Zr3Pd2PtIn3 [P-62m] by r2SCAN+rVV10 => volume per atom 19.3 Å^3/atom
BaPdCuGa [R3m] by LDA => volume per atom 21.8 Å^3/atom
Pd5Ti3 [P4/mmm], -2.4% uniaxial strain along [100] by PET-OMat-S (machine-learned potential) => volume per atom 15.7 Å^3/atom
Ta5Se4 [I4/m] by HSE06 => volume per atom 18.4 Å^3/atom
Zr2C3 [Cmcm] by PET-MAD-S 1.6 (machine-learned potential) => volume per atom 11.8 Å^3/atom
CO2-I, at 2 GPa by r2SCAN+D3(BJ) => volume per atom 12.3 Å^3/atom; vs measured: CO2 (Pa-3) at ambient pressure: volume 14.82 Å³/atom (150 K, diffraction)
Al4RuNi2 [R3m] by PBEsol => volume per atom 13.4 Å^3/atom
HfSi3O8 [C2/m] by r2SCAN => volume per atom 8.9 Å^3/atom
PdUSb2 [P4/nmm], +3% biaxial strain in the (001) plane by SevenNet-l3i5 (machine-learned potential) => volume per atom 23.5 Å^3/atom
Pb2Ti6O [P-3m1] by PET-MAD-S 1.6 (machine-learned potential) => volume per atom 16.7 Å^3/atom
V2Zr2S7Se [Cm] by PBEsol => volume per atom 19.8 Å^3/atom
Ag4Pd2Ti [C2/m], +0.5% uniaxial strain along [010] by PET-OMat-S (machine-learned potential) => volume per atom 16.7 Å^3/atom
TiTa2SiC4 [P3m1] by SCAN => volume per atom 12.8 Å^3/atom
Mo2Zr3HfSi4 [Amm2] by PBEsol => volume per atom 16.6 Å^3/atom
Nb2S5 [C2/m] by r2SCAN => volume per atom 25.0 Å^3/atom
CaCdPH [P63mc], -2% biaxial strain in the (0001) plane by PET-OMat-S (machine-learned potential) => volume per atom 18.9 Å^3/atom
Nb3Al [Immm] by MACE-MPA-0 (machine-learned potential) => volume per atom 17.7 Å^3/atom
Lu6IrTeSe [P-62c] by PET-MAD-S 1.6 (machine-learned potential) => volume per atom 23.7 Å^3/atom
Co3Ge [P63/mmc] by HSE06 (remark: doubtful) => volume per atom 11.9 Å^3/atom
BiTh [R-3m], -2% uniaxial strain along [0001] by OFR2 => volume per atom 30.3 Å^3/atom
TiZrSe4 [C2] by r2SCAN+D3(BJ) => volume per atom 23.7 Å^3/atom; vs measured: TiZrSe4 (P2/m): volume 23.13 Å³/atom (diffraction)
W2LaSiGeC [P4mm] by vdW-DF2 => volume per atom 18.0 Å^3/atom
Pt3Ir [Pm-3m] by PBEsol => volume per atom 14.7 Å^3/atom
AlRuBi2O6 [R-3], +1% biaxial strain in the (0001) plane by PBEsol => volume per atom 11.6 Å^3/atom
TaSc2PO8 [Cmmm], at 6 GPa by PET-OMat-S (machine-learned potential) => volume per atom 10.6 Å^3/atom
In2Fe5Cr [I4/mmm] by PET-OMat-S (machine-learned potential) => volume per atom 14.1 Å^3/atom
Ga4AlAs5 [I-4], +0.5% biaxial strain in the (001) plane by SCAN => volume per atom 22.9 Å^3/atom
Al2Ga3N2As3 [Cm] by SevenNet-0 (machine-learned potential) => volume per atom 18.0 Å^3/atom
Te4As3PSe2 [Cm] by MACE-MPA-0+D3(BJ) (machine-learned potential) => volume per atom 25.6 Å^3/atom
CuRbCs4Sb2 [R-3m], +1% uniaxial strain along [1-100] by HSE06 => volume per atom 45.1 Å^3/atom
SnZn3S4 [Pm-3m] by PET-MAD-S 1.6 (machine-learned potential) => volume per atom 18.1 Å^3/atom
AlScY6N8 [P2/m] by PBEsol => volume per atom 13.2 Å^3/atom